DFT results

BaCoF4 [Cmc21]
functional: DFT (PBE)
lattice constant a: 4.224 Å
lattice constant b: 14.899 Å
lattice constant c: 5.924 Å
measured: a = 4.21 Å (on the paper's own axes)

B1 cerium monosulfide
functional: MS2
formation energy: -2.21 eV/atom
measured: formation enthalpy = -459.4 kJ/mol (298 K)

manganese germanium phosphide chalcopyrite, single point on the r2SCAN geometry
functional: GLLB-SC
computed least direct gap: 2.56 eV

monoclinic copper germanium sulphide
functional: revPBE+D3
elastic constant C33: 141 GPa
elastic constant C44: 27.0 GPa
elastic constant C66: 38.2 GPa

CdCl2-type nickel dichloride [R-3m]
functional: vdW-DF2
volume: 21.8 Å³/atom
measured: volume = 20.31 Å³/atom (diffraction)

chromite (FeCr2O4)
functional: DFT-LDA
elastic constant C33: 284 GPa
elastic constant C44: 63.2 GPa
elastic constant C66: 63.2 GPa
measured: C44 = 117 GPa (chromite, spinel, single crystal, 298 K)

ferroelectric sodium nitrite
functional: r2SCAN meta-GGA
volume: 13.0 Å³/atom
measured: volume = 13.83 Å³/atom (diffraction)

Eu3In2P4 [Pnnm]
functional: BLYP
net magnetic moment: 2.32 μB/atom

Ag [Fm-3m]
functional: vdW-DF-cx
isotropic shear modulus: 34.5 GPa
isotropic Young's modulus: 94.3 GPa
isotropic Poisson's ratio: 0.365
elastic constant C11: 140 GPa
elastic constant C12: 104 GPa
elastic constant C13: 104 GPa
measured: shear modulus = 30.3 GPa (293 K, isotropic aggregate), Young's modulus = 80 GPa (fcc), Poisson's ratio = 0.37 (fcc, annealed), C11 = 124 GPa (single crystal, 300 K), C12 = 93.7 GPa (single crystal, 298 K)

V5Ge3 [I4/mcm]
functional: r2SCAN0
spin moment of V: 2.21 μB

cubic silicon diphosphate [Pa-3]
functional: HSE06+D3
highest phonon at Γ with LO-TO splitting: 1392 cm⁻¹

pyrite-type osmium ditelluride
functional: vdW-DF3-opt2
volume: 22.3 Å³/atom
measured: volume = 21.81 Å³/atom (diffraction)

hcp Tc [P63/mmc]
functional: PBE+D3
isotropic shear modulus: 149 GPa
isotropic Young's modulus: 387 GPa
isotropic Poisson's ratio: 0.298
elastic constant C11: 521 GPa
elastic constant C12: 242 GPa
elastic constant C13: 189 GPa
measured: shear modulus = 124 GPa (hcp, polycrystal, 78 K), Young's modulus = 328 GPa (hcp, polycrystal, 78 K), Poisson's ratio = 0.31 (hcp)

villiaumite (sodium fluoride)
functional: PBE0
isotropic shear modulus: 32.6 GPa
isotropic Young's modulus: 80.2 GPa
isotropic Poisson's ratio: 0.230
elastic constant C11: 102 GPa
elastic constant C12: 23.4 GPa
elastic constant C13: 23.4 GPa
measured: shear modulus = 31 GPa (polycrystal, 298 K), Young's modulus = 77 GPa (cubic, 293 K, polycrystal average from single-crystal data), Poisson's ratio = 0.24 (cubic, polycrystal, 293 K), C11 = 97 GPa (295 K), C12 = 24.59 GPa (single crystal, 300 K)

CeMoO4Cl [Pc]
functional: rev-vdW-DF2
spin moment of Ce: 0.66 μB
spin moment of Mo: 0.04 μB

gray antimony (Sb)
functional: r2SCAN0
lattice constant a: 4.290 Å
lattice constant c: 11.874 Å
measured: a = 4.337, c = 11.105 Å (diffraction)